Simulation summary

trigonal Al$_{2}$Pb in P$\bar{3}$m1 was studied in LDA, where its volume equals 22 Å^3/atom.
Within PBE, orthorhombic Mo$_{2}$CrAs in I222 is found to have a volume of 15 Å^3/atom.
Within PBE+D3(BJ), α-quartz SiO$_{2}$ in P3$_{2}$21 is found to have a volume of 12 Å^3/atom. In the lab, it shows a volume of 13.03 Å³/atom (diffraction).
Li in Fm-3m (+2% biaxial strain in the (111) plane) was studied in MS2, where its volume equals 21 Å^3/atom. When unstrained Li (Fm-3m) is measured, the volume is 21.35 Å³/atom (diffraction).